Calculated properties

| compound | space group | case | expt. | theory | result |
|---|---|---|---|---|---|
| Ge2Te3 | #162 | - | - | DFT (r2SCAN) | rigidity modulus 11 GPa; Young's modulus 27 GPa |
| Zn5Ga12O2N14 | #6 | - | - | DFT (r2SCAN) | calculated density 5.76 g cm⁻³; decomposition energy (negative if stable) 31 meV atom⁻¹; atomization energy per atom 4.11 eV per atom |
| Yb2Al2O5 | #62 | - | - | DFT (r2SCAN) | magnetic moment per atom 0.0 μ_B/atom |
| Ta3W4B2 | Cmmm | (110) surface | - | DFT (r2SCAN) | γ_surf 4.0 J m⁻² |
| MgTi5O8 | #216 | - | - | DFT (r2SCAN) | formation energy per atom -3.0 eV per atom |
| Ge3P4 | #121 | - | - | DFT (r2SCAN) | formation energy per atom 0.0 eV per atom |
| AgCu3O2 | #72 | temperature: 300 | - | r²SCAN+U | r2SCAN+U Boltzmann-transport lattice thermal conductivity κl along the highest-κ direction at room temperature 1.69 W m-1 K-1; average κL at room temperature without isotope scattering (r2SCAN+U, phonon BTE) 1.65 W m-1 K-1; relative weight of four-phonon processes in the scattering of heat-conducting phonons at room temperature (r2SCAN+U Boltzmann transport) 22.7 %; r2SCAN+U BTE phonon MFP at 50% thermal conductivity accumulation at room temperature 2.8 nm; κL along a at room temperature (BTE, r2SCAN+U) 1.67 W m-1 K-1; lattice contribution to the thermal conductivity along b at room temperature (Peierls–Boltzmann equation, r2SCAN with a Hubbard U correction) 1.56 W m-1 K-1 |
| FeAlF5 | #15 | temperature: 300 | - | Boltzmann equation in PET-OMat, on a structure that the potential relaxed and DFT didn't | fractional contribution of the wave-like channel to κph at room temperature from the BTE using a machine-learning potential (MLP) 17.29 %; MLIP-BTE ratio of four-phonon to total scattering for heat-conducting modes at room temperature 17.5 %; phonon mean-free-path at a normalised accumulated thermal conductivity of 0.5 at room temperature (Peierls–Boltzmann equation, ML interatomic potential) 3.1 nm; lattice thermal conductivity along the a axis at room temperature from the Boltzmann transport equation with a machine learning interatomic potential 3.04 W m-1 K-1; bb component of the lattice thermal conductivity tensor at room temperature (BTE with MLIP force constants) 3.65 W m-1 K-1; κph ∥ c (300 K, BTE, ML potential) 4.92 W m-1 K-1 |
| Y2InN3 | #71 | - | - | DFT (r2SCAN) | formation energy per atom -1.3 eV per atom |
| SrRhGa4Si2 | P4/mmm | - | - | DFT (r2SCAN) | formation energy per atom -0.4 eV per atom |
| BaBiO2I | #62 | - | - | HSE06+D3 | formation energy per atom -1.9 eV per atom |
| perovskite ScVO3 | - | - | - | r²SCAN+U, with HSE06's ε∞ | highest zone-centre phonon wavenumber with the longitudinal-optical (LO) correction 780 1/cm |
| Li2Cu3Ag | #166 | - | - | DFT (r2SCAN) | rigidity modulus 34 GPa; Young's modulus 90 GPa |
| CsTlCu2O2 | #44 | temperature: 300 | - | hybrid DFT (HSE06) | c-axis lattice thermal conductivity at room temperature from the Boltzmann transport equation with HSE06 0.44 W m-1 K-1 |
| TlGaO3 | #194 | - | - | DFT (r2SCAN) | formation energy per atom -1.4 eV per atom |
| Y3TaO7 | C2221 | temperature: 300 | - | hybrid DFT (HSE06) | largest principal value of the lattice thermal conductivity tensor at room temperature (HSE06, phonon BTE) 4.01 W m-1 K-1; mean lattice contribution to the thermal conductivity at room temperature with all elements monoisotopic (Boltzmann equation, HSE06) 3.02 W m-1 K-1; 4ph share of the total scattering rate of heat-carrying phonons at room temperature (HSE06 phonon BTE) 10.0 %; Λ at κ_cum/κL = 0.5 (HSE06 phonon BTE, 300 K) 26.4 nm; 300 K lattice thermal conductivity (LTC) along a from the Peierls–Boltzmann equation using HSE06 2.61 W m-1 K-1; b-axis lattice thermal conductivity at room temperature (HSE06, phonon BTE) 2.44 W m-1 K-1 |
| Ba2RuC18H18Cl6 | #2 | - | - | r²SCAN+rVV10 | rigidity modulus 33 GPa; Young's modulus 81 GPa |
| (121) Be8Si3 surface | #72 | - | - | DFT (r2SCAN) | electron work function 4.6 eV |
| (010) YBi15O24 surface | #6 | - | - | DFT (r2SCAN) | γ_surf 0.4 J m⁻² |
| KNa4Ca4V4O16F | #82 | - | - | DFT (r2SCAN) | mean atomic volume 14 Å³ per atom |
| CaGeSi | #187 | - | - | DFT (r2SCAN) | calculated density 3.57 g cm⁻³; decomposition energy (negative if stable) 168 meV atom⁻¹; atomization energy per atom 3.88 eV per atom; electronic density of states at the Fermi level N(EF) 0.45 per eV per atom |
| Cu3HfTe3I | #160 | - | - | r²SCAN+rVV10 | rigidity modulus 21 GPa; Young's modulus 52 GPa |
| HfTi3N5 | #12 | - | - | DFT (r2SCAN) | mean atomic volume 10 Å³ per atom |
| (111) K2TlP7 surface | #9 | - | - | r²SCAN+rVV10 | γ_surf 0.3 J m⁻² |
| TiSi39C40 | #6 | - | - | hybrid DFT (HSE06) | mean atomic volume 10 Å³ per atom |
| half-Heusler ScRhTe | - | - | - | hybrid DFT (HSE06) | calculated direct band gap 1.07 eV; calculated density 7.48 g cm⁻³; decomposition energy (negative if stable) -135 meV atom⁻¹ |
| MnSi4Te2 | P-3m1 | - | - | r²SCAN+rVV10 | calculated density 4.27 g cm⁻³; atomization energy per atom 4.05 eV per atom; electronic density of states at the Fermi level N(EF) 0.173 per eV per atom |
| Mo2SiSe4S2 | P-3m1 | - | - | r²SCAN+rVV10 | calculated electronic band gap 0.3 eV |
| BaCdSiS4 | #40 | - | - | r²SCAN+rVV10 | calculated density 3.73 g cm⁻³; decomposition energy (negative if stable) 9 meV atom⁻¹; atomization energy per atom 4.31 eV per atom |
| LiUN2 | #141 | - | volume = 13.31 Å³/atom (diffraction) | DFT (r2SCAN) | mean atomic volume 13 Å³ per atom |
| In3PO4 | #173 | - | - | r²SCAN+rVV10 | magnetic moment per atom 0.0 μ_B/atom |
| Sc3P2S | P-3m1 | (01-13) surface | - | DFT (r2SCAN) | electron work function 3.6 eV |